Computed values

We ran r2SCAN on intermetallic Ru3Ag [P4/mmm] and found that its bulk modulus is 231 GPa. When CaSr2Bi2 [P-3m1] is calculated with r2SCAN, the volume is 38.9 Å³ per atom. When wurtzite AlN (uniaxial strain ∥ [11-20]: +0.75%) is calculated with PBEsol on HSE06 bands with spin–orbit coupling, the electron mobility at 300 K (mean over directions) is 792.5 cm²/(V s), the electron mobility at 300 K (along the stress) is 927.2 cm²/(V s), the electron mobility at 300 K (across the stress, on average) is 725.1 cm²/(V s), the hole mobility at 300 K (mean over directions) is 71.27 cm²/(V s), the hole mobility at 300 K (along the stress) is 29.11 cm²/(V s) and the hole mobility at 300 K (across the stress, on average) is 92.34 cm²/(V s). In the lab, unstrained AlN (P63mc) shows an electron mobility of 426 cm²/(V s) and a hole mobility of 14 cm²/(V s) (298 K). When V [Im-3m] (+0.5% uniaxial strain along [001]) is calculated with PBEsol, the resistivity times mean free path, ρλ (in the basal plane) is 3.371 10⁻¹⁶ Ω m², the resistivity times mean free path, ρλ (along c) is 3.408 10⁻¹⁶ Ω m², the energy relative to the unstrained cell is 0.141 meV/atom and the uniaxial stress, positive in tension is 0.783 GPa. We ran r2SCAN on body-centered cubic Ba and found that its density of states within about 0.2 eV of the Fermi level is 1.241 states/eV per atom, its mean Fermi velocity is 3.937 10⁵ m/s, its Drude plasma energy (mean over directions) is 2.887 eV and its resistivity times mean free path, ρλ (mean over directions) is 25.57 10⁻¹⁶ Ω m². We ran PBEsol on palladium gold gallium antimonide (PdAuGaSb) [P3m1] (remark: without LO-TO splitting) and found that its top optical phonon is 189 cm⁻¹. When zinc-blende GaP (P = 1.5 GPa) is calculated with PBEsol, the mean electron mass is 0.30 electron masses. When GaP (F-43m) at ambient pressure is measured, the electron mass is 0.35 m_e (298 K). We ran r2SCAN on CsSnP [P4/nmm] and found that its volume is 41.7 Å³ per atom. When AlBNAs [R3m] (biaxial ε∥ = -3%, (0001) plane) is calculated with revPBE, the energy relative to the unstrained cell is 28.81 meV/atom and the mean in-plane stress, positive in tension is -12.53 GPa. When strontium cadmium antimonide (SrCd2Sb2) [P-3m1] is calculated with PBEsol (remark: doubtful), the density of states within about 0.2 eV of the Fermi level is 0.025 states/eV per atom. We ran r2SCAN on NbSiAs [P4/nmm] (-2% biaxial strain in the (001) plane) and found that its volume is 15.7 Å³ per atom. When unstrained NbSiAs (P4/nmm) is measured, the volume is 16.04 Å³/atom (diffraction). When fluorite-type PtGa2 [Fm-3m] (-2% biaxial strain in the (110) plane) is calculated with PET-MAD-S 1.6 (machine-learned potential), the volume is 17.3 Å³ per atom. Experiment gives unstrained PtGa2 (Fm-3m) a volume of 17.21 Å³/atom (diffraction). We ran PBEsol on Ti2CSn MAX phase (uniaxial strain ∥ [0001]: -2%) and found that its volume is 14.4 Å³ per atom. When zinc-blende BN is calculated with PET-OMAD-S (machine-learned potential), the mean lattice thermal conductivity at 300 K is 833.9 W/(m K) and the mean lattice thermal conductivity at 300 K with a single isotope of each element is 1590 W/(m K). In experiments on it, the thermal conductivity is 7.6 W/(cm K), or 760 W/(m K) (zincblende, 298 K). We ran SevenNet-l3i5 (machine-learned potential) on ZrRuN [P4/nmm] (remark: without LO-TO splitting) and found that its top optical phonon is 715 cm⁻¹. When Sb2AlP3 [I-4m2] is calculated with r2SCAN+D3(BJ), the energy of formation is 0.13 eV per atom. We ran mBJ on ZnSiN2 [R-3m] (biaxial ε∥ = -0.8%, (0001) plane) and found that its hole mass (harmonic mean over directions) is 0.731 m_e. When CsCl-type RhAl is calculated with r2SCAN, the density of states within about 0.2 eV of the Fermi level is 0.237 states/eV per atom, the mean Fermi velocity is 5.634 10⁵ m/s, the Drude plasma energy (mean over directions) is 4.960 eV and the resistivity times mean free path, ρλ (mean over directions) is 17.46 10⁻¹⁶ Ω m². We ran WC on rock-salt NbC and found that its density of states within about 0.2 eV of the Fermi level is 0.361 states/eV per atom and its mean Fermi velocity is 8.161 10⁵ m/s. When B2 ZrRu [Pm-3m] is calculated with r2SCAN, the volume is 17.3 Å³ per atom. In the lab, it shows a volume of 17.21 Å³/atom (diffraction). We ran HSEsol on wurtzite CdS [P63mc] and found that its calculated band gap is 2.14 eV. When it is measured, the band gap is 2.4 eV (bulk). We ran WC on TiRuCN [P3m1] and found that its density of states within about 0.2 eV of the Fermi level is 0.473 states/eV per atom and its mean Fermi velocity is 2.973 10⁵ m/s. When wurtzite ZnS [P63mc] (biaxial ε∥ = +1.5%, (0001) plane) is calculated with r2SCAN, the volume is 20.0 Å³ per atom. Experiment gives unstrained ZnS (P63mc) a volume of 19.81 Å³/atom (diffraction). We ran PBE on rock-salt LiF and found that its mean electron mass is 0.87 electron masses. When intermetallic Ru2RhAg [P3m1] is calculated with PBEsol (remark: without LO-TO splitting), the top optical phonon is 262 cm⁻¹. When diamond cubic Si [Fd-3m] is calculated with PBE, the Poisson's ratio (Hill average) is 0.215, the longitudinal speed of sound in a polycrystal is 8.694 km/s, the transverse speed of sound in a polycrystal is 5.240 km/s and the elastic Debye temperature is 631.0 K. Measurements on it find a Poisson's ratio of 0.27 (diamond, single crystal, 300 K), a longitudinal speed of sound of 8.43 km/s (approximate), a transverse speed of sound of 5.34 km/s and a Debye temperature of 625 K (approximate value). When D03 LaMg3 is calculated with LDA, the density of states within about 0.2 eV of the Fermi level is 0.552 states/eV per atom. We ran PBEsol+D3(BJ) on zinc-blende InP (P = 4 GPa) and found that its hole mass (harmonic mean over directions) is 0.162 m_e. As measured, InP (F-43m) at ambient pressure has a hole mass of 0.56 m_e (300 K). We ran PBEsol on tungsten phosphide (WP) [P63/mmc] and found that its density of states within about 0.2 eV of the Fermi level is 0.370 states/eV per atom, its mean Fermi velocity is 7.084 10⁵ m/s, its Drude plasma energy (mean over directions) is 6.083 eV, its Drude plasma energy (in the basal plane) is 5.410 eV, its Drude plasma energy (along c) is 7.244 eV and its resistivity times mean free path, ρλ (mean over directions) is 10.16 10⁻¹⁶ Ω m². When WSi2C3 [I-4m2] is calculated with PBEsol, the density is 6.811 g/cm³, the mean distance to the nearest neighbour is 1.918 Å, the lattice constant a is 3.102 Å, the lattice constant c is 13.99 Å and the mean distance from the W site to its 4 nearest neighbours is 2.038 Å. When fcc Cu (P = 4.5 GPa) is calculated with PBEsol, the lattice constant a is 3.538 Å, the density is 9.533 g/cm³, the mean distance to the nearest neighbour is 2.502 Å, the shortest distance from Cu to its first shell of neighbours is 2.502 Å, the longest distance from Cu to its first shell of neighbours is 2.502 Å and the change in volume is -2.538 %. Experiment gives Cu (fcc, Fm-3m) at ambient pressure a = 3.615 Å and a density of 8.93 g/cm³. We ran LDA on hydrophilite (CaCl2) and found that its shear modulus (Hill average) is 11.37 GPa, its Young's modulus (Hill average) is 30.57 GPa, its Poisson's ratio (Hill average) is 0.344, its longitudinal speed of sound in a polycrystal is 4.476 km/s and its transverse speed of sound in a polycrystal is 2.184 km/s.